1. Sr3NbFe2S9 (space group P-3m1): HSE06 magnetization M 0.67 μB/atom
2. Heusler Co₂MnGa, ε_[110] = -2.4%, uniaxial: WC magnetization M 1.02 μB/atom; vs expt.: unstrained Co2MnGa (L21 full Heusler (Cu2MnAl type), Fm-3m): saturation moment per atom 1.012 μB (magnetometry)
3. MnCoGe (space group P6₃/mmc), ε_[112̄0] = -1.5%, uniaxial: HISS magnetization M 1.50 μB/atom; vs expt.: unstrained MnCoGe (Ni2In type, P63/mmc): saturation moment per atom 0.92 μB (approximate)
4. CuMnS₂ (space group P6₃/mmc): HSE06 magnetization M 0.50 μB/atom
5. BaCo₂Ge (space group P6₃/mmc), under 3 GPa: r2SCAN (remark: doubtful) magnetization M 0.82 μB/atom
6. Li₂NiBr₅ (space group Cm), +0.8% (010) biaxial strain: PBEsol magnetization M 0.00 μB/atom
7. PtCo7 (space group P-6m2): r2SCAN magnetization M 1.62 μB/atom
8. Ir₅Co (space group Amm2), moments aligned ↑↑↓↓: AM05 magnetization M 0.00 μB/atom